Simulation summary

Calculations on the (110) surface of YCu (Pm-3m) (7.3 Å film) with PET-OMat-S (machine-learned potential) yield a surface energy σ of 1.0 J/m².
With HSE06@PBE, we obtain for an isolated sheet of orthorhombic ordered W0.5Mo0.5Se1.5Te0.5 (Pmn21, orthorhombic) (1-layer slab) (remark: doubtful) an ionization energy of 5.4 eV.
Calculations on the (0 1 0) surface of monoclinic ordered Si0.5Sn0.5 (Cm, monoclinic) (H-capped slab of thickness 6.3 Å) with PBEsol yield a centre-to-centre vertical distance between the film's highest and lowest atoms other than hydrogen of 4.344 Å and a d_min (non-H atoms only) of 2.341 Å.
With PBE, we obtain for a neutral indium-on-phosphorus antisite defect in tetragonal ordered InP0.5Sb0.5 (P-4m2, tetragonal) (32 atoms per supercell, pure elements as reference) (remark: doubtful: it includes the strain energy of another functional's geometry) a formation energy E_f of 2.1 eV.
With PBEsol, we obtain for monoclinic ordered Zr0.5Ti0.5O2 (P2/c, monoclinic) a V/N of 13 A^3/atom.
With PBEsol, we obtain for a neutral Si vacancy (next to 9 Si, 3 Ti and 2 Zr) in ZrTiSi4 (F222) (36-atom cell, from the pure elements) a formation energy E_f of 2.5 eV.
Calculations on the (110) surface of In4Se3 (Pnnm) (9.3 Å film) with LDA yield a CBM depth below vacuum of 4.7 eV.
Calculations on a neutral germanium vacancy defect (site 1 of 2) in rhombohedral ordered Cd0.5Zn0.5GeO3 (R3, rhombohedral) (40-site supercell) with PBE yield a net spin magnetisation per cell of 4 μB and a largest atomic spin magnetic moment of 0.322 μB.
With PBE, we obtain for the (0 1 0) surface of orthorhombic ordered Mg0.25Cd0.25Zn0.5O (Amm2, orthorhombic) (film 4.0 angstroms in thickness) a surface energy σ of 2.4 J/m².
Calculations on the (0 1 0) surface of monoclinic barium lanthanum tantalum oxide Ba2LaTaO6 (C2/m, monoclinic) (film 6.0 angstroms in thickness) with PBEsol yield a calculated smallest direct gap of 2.394 eV.
With PBE, we obtain for rhombohedral Ti4CN3 (R-3m, rhombohedral) a DOS within ~0.4 eV of EF of 0.377 states/eV per atom.
Calculations on CaH2 (Fm-3m) with PBEsol yield a V/N of 13 A^3/atom. Measurements on CaH2 (Pnma) find a volume of 11.98 Å³/atom (diffraction).